CoNiCu₂ intermetallic (I4̄m2) by PBEsol -> volume 10.8 Å³/atom
AlB2-type LuB2 (P6/mmm) by HISS -> volume 11.1 Å³/atom; vs observed: volume = 11.26 Å³/atom (diffraction)